SOGGA predicts that tetragonal Rb$_2$CaMgBi$_2$ (space group P-4m2, tetragonal) has a second-order elastic constant C$_{13}$ of 11.80 GPa, a second-order elastic constant C$_{33}$ of 28.71 GPa, a second-order elastic constant C$_{44}$ of 6.76 GPa, a Poisson's ratio from the Hill-averaged bulk and shear moduli of 0.269, a longitudinal wave speed c$_L$ in a polycrystal of 2.622 km/s and a v$_t$ (polycrystal) of 1.473 km/s. PBEsol+DMFT gives orthorhombic Fe$_2$Zn$_2$OTe$_3$ (space group C222, orthorhombic) a long-time d-shell moment in the paramagnet (maximum over sites) of 2.423 Bohr magnetons and a maximum short-time (τ = 0) d-shell moment of 2.643 Bohr magnetons. r2SCAN+D3(BJ)-ATM gives rhombohedral Ba$_3$SiSe$_4$O (space group R3m, rhombohedral) a total (electronic + ionic) dielectric constant of 12. WC predicts that Cd3Zn2S4Se (space group R3m) has a theoretical energy band gap of 0.6 eV. PET-OMAD-S (machine-learned potential) predicts that tetragonal LaCuGa$_6$ (space group P4/mmm, tetragonal) has a formation energy from the elements of -0.3 eV/atom. LAK gives trigonal FeMo$_3$Al$_2$ (space group P3m1, trigonal) (remark: not the ground state; doubtful: it includes the strain energy of another functional's geometry) a ΔH$_{mix}$ relative to Fe$_2$Al (P-3m1) and Mo$_2$Al (P-3m1) of 107.8 meV atom⁻¹. GFN1-xTB (tight binding) predicts that GaAs (gallium arsenide) (+0.75% [110]/[001] shear strain) has an energy relative to the unstrained structure of 0.145 meV atom⁻¹ and a tangential stress of 0.265 GPa. When BaZrO3 (Pm-3m) is measured, the volume is 14.73 Å³/atom (diffraction). MACE-MPA-0 (machine-learned potential) gives rhombohedral BaZrO$_3$ (barium zirconate) (space group R-3, rhombohedral) a volume per atom of 17 Å³ per atom. HSE06 gives B1 scandium monoselenide (+1.5% equibiaxial strain in (110), other strain components zero) a density of electronic states g(E) within roughly 0.2 eV on either side of the Fermi level of 0.500 states/eV per atom, a mean Fermi speed of 8.064 10⁵ m/s, an energy relative to the unstrained structure of 5.865 meV atom⁻¹ and an average in-plane stress (tensile positive) of 2.897 GPa. HSE06 gives tetragonal K$_2$SrSiO$_4$ (space group I-42m, tetragonal) a volumetric mass density of 3.147 g/cm³, a mean nearest-neighbour (NN) spacing of 1.995 Å, a length of lattice vector a of 6.598 Å, a c-axis length of 6.253 Å and a mean K-site bond distance (CN = 4) of 2.607 Å. r2SCAN gives orthorhombic Ti$_4$Si$_3$Ge (space group Cmmm, orthorhombic) a formation energy from the elements of -0.5 eV/atom. HISS predicts that Ga5P3Sb2 (space group R3m) has a conduction-band effective mass of 0.17 m_e. HSE06 predicts that trigonal SnSi$_7$ (space group P3m1, trigonal) (remark: doubtful) has a theoretical direct band gap of 0.608 eV. SevenNet-0 (machine-learned potential) gives Sc2IrNi3 (space group R-3m) a formation energy from the elements of -0.6 eV/atom. r2SCAN predicts that monoclinic NaLa$_2$TaO$_6$ (space group P2$_1$/c, monoclinic) (+3% uniaxial strain parallel to [100]) has a length of lattice vector a of 5.863 Å, a b of 5.911 Å, a c-axis length of 9.925 Å, a volumetric mass density of 6.840 g/cm³, a mean nearest-neighbour (NN) spacing of 2.106 Å and a shortest La–X distance (X in the first shell) of 2.387 Å. r2SCAN gives monoclinic Rb$_2$AgInBr$_4$ (space group P2/m, monoclinic) (remark: without LO-TO splitting) a highest-frequency Γ mode without LO–TO splitting of 113 1/cm. optPBE-vdW predicts that orthorhombic V$_5$Ru (space group Cmmm, orthorhombic) has a volume per atom of 13 Å³ per atom. Measurements on SiO2 (phase not stated) find a band gap of 9.0 eV (300 K). DSH gives SiO2 (space group I4/m) a theoretical energy band gap of 10.9 eV. LDA gives trigonal RbSnAs (space group P3m1, trigonal) a K$_0$ of 32 GPa. r2SCAN gives trigonal CaMg$_5$Bi$_4$ (space group P-3m1, trigonal) a wavenumber of the lowest-lying optical phonon at the Brillouin zone centre (negative if imaginary) of 33.68 1/cm, an average lattice thermal conductivity at 300 K of 1.331 W/mK, a κ$_{lat}$ ⊥ c at 300 K of 1.278 W/mK, a lattice thermal conductivity in the c direction at 300 K of 1.437 W/mK and an average lattice thermal conductivity of the isotopically pure crystal at 300 K of 1.340 W/mK. PBEsol gives NbNi2Si2 (space group I4/mmm) a density of electronic states g(E) within roughly 0.2 eV on either side of the Fermi level of 0.580 states/eV per atom, a polycrystalline shear modulus in the Voigt-Reuss-Hill approximation of 87.52 GPa, a Young's modulus (Voigt–Reuss–Hill average) of 230.4 GPa, a second-order elastic constant C$_{11}$ of 283.9 GPa, a second-order elastic constant C$_{12}$ of 165.5 GPa and a second-order elastic constant C$_{13}$ of 163.1 GPa. Experiment gives ZnV2O6 (C2) a density of 4.38 g/cm³ (single crystal, X-ray density). HSE06 gives orthorhombic ZnV$_2$O$_6$ (zinc metavanadate) (space group Amm2, orthorhombic) a length of lattice vector a of 5.136 Å, a b of 5.411 Å, a c-axis length of 9.683 Å, a volumetric mass density of 3.249 g/cm³ and a mean nearest-neighbour (NN) spacing of 1.736 Å. r2SCAN predicts that hexagonal ScHfN (space group P-6m2, hexagonal) has a density of electronic states g(E) within roughly 0.2 eV on either side of the Fermi level of 0.346 states/eV per atom. PET-OMat-S (machine-learned potential) predicts that trigonal TaCo$_2$Sb$_2$ (space group P-3m1, trigonal) has a formation energy from the elements of -0.1 eV/atom.